Simulation summary

Crystal	Symmetry	System	experimental value	Functional	Theoretical energy band gap [eV]
YNbO4	P2/c	(001) surface, 5.3 Å film	bulk YNbO4 (C2/c): optical gap 4.4 eV (luminescence excitation spectrum)	GGA-PBEsol	4.12
tetragonal SnCuO2	P4mm, no. 99	-	-	PBE+D3+U+SOC	0.00
orthorhombic HfTiN	Pmn2_1, no. 31	-	-	GGA-PBE	0.00
monoclinic GeSi2N4	P2_1/m, no. 11	-	-	GFN1-xTB (tight binding)	3.69
cubic perovskite CsPbI3	-	-	-	HSEsol	1.83
demicheleite-(I) (BiSI)	Pnma	(010) surface, 8.3 Å film	bulk BiSI (Pnma): band gap 1.59 eV	HSE06@PBE	2.93
(11-20)-oriented hexagonal MoRuN2 surface	P6_3/mmc, no. 194	5.7 Å thick layer	-	optB88-vdW	0.00
(11-20)-oriented hexagonal AgRu surface	P-6m2, no. 187	6.7 Å thick layer	-	GGA-PBEsol	0.00
epsilon-GaSe	-	-	band gap 2.0 eV (300 K)	HSE06@PBE	1.52
CuAu-ordered In0.5Ga0.5P	P-4m2, no. 115	-	In0.5Ga0.5P (phase not stated): band gap 1.83 eV (p-type)	PBE0@PBE	2.39
PdZnAl	-	film, in (110) orientation,, ≈8 Å thick, Zn → Ag substitution at the outermost Zn sites	-	optB86b-vdW	0.00
monoclinic BaSrF2I2	P2_1/m, no. 11	-	-	HSE06@PBE	5.07
rhombohedral LaYAl2O6	R32, no. 155	-	-	GGA-PBEsol	4.49
monoclinic CdMnCl4	P2/m, no. 10	two-dimensional crystal, 2-layer stack	-	rev-vdW-DF2	1.86
PtCoO2	R-3m	(11-20) surface, 5.6 Å film	bulk PtCoO2 (delafossite 3R, R-3m): band gap 0 eV (metallic, no gap)	r2SCAN+rVV10	0.00
FeCo2Pt3	C2/m	(010) surface, 5.7 Å film	-	WC	0.00